Compound  Symmetry  Case  Method  Result  experimental value
TiNbCN  R-3m  -  r²SCAN  resistivity at 300 K 31 μΩ cm  -
LiGaSi  P63/mmc  -  rSCAN  hole mass (harmonic mean over directions) 0.279 m_e  -
scandium vanadate  P2/c  -  r²SCAN  energy of formation -3.1 eV per atom  -
Ti2GaN  R3m  -  TM  volume 13 Å³ per atom  -
Ba2SrCaSe4  P2/m  -  SevenNet-l3i5 (machine-learned potential)  shear modulus (Hill average) 19.06 GPa; Young's modulus (Hill average) 48.96 GPa; Poisson's ratio (Hill average) 0.284; longitudinal speed of sound in a polycrystal 3.744 km/s; transverse speed of sound in a polycrystal 2.056 km/s; elastic Debye temperature 212.6 K  -
cadmium metastannate  Cmcm  -  r²SCAN  hole mass (harmonic mean over directions) 2.792 m_e  -
3R-TaS2  R3m  +2% biaxial strain in the (0001) plane  rev-vdW-DF2  volume 20 Å³ per atom  unstrained TaS2 (Fmm2): volume = 35.06 Å³/atom (diffraction)
Cd5S4Te  R3m  -  PBE0  computed band gap 1.3 eV  CdS0.8Te0.2 (alloy, wurtzite, P63mc): optical gap = 2.0 eV (film, direct allowed transition, optical transmission)
V2FePd5  I4/mmm  -  WC  density of states within about 0.2 eV of the Fermi level 1.051 states/eV per atom; spin polarisation near the Fermi level -18.44 %; largest spin moment on one atom 3.205 μB  -
CuAu-ordered CuInS2  P-4m2  -  r²SCAN  mean electron mass 0.08 electron masses  CuInS2 (I-42d): electron mass = 0.16 m_e
YLuZnIn  I4/mmm  -  HSE  bulk modulus 64 GPa  -
Ge2SiC  P-4m2  -  GGA-PBEsol  volume 16 Å³ per atom  -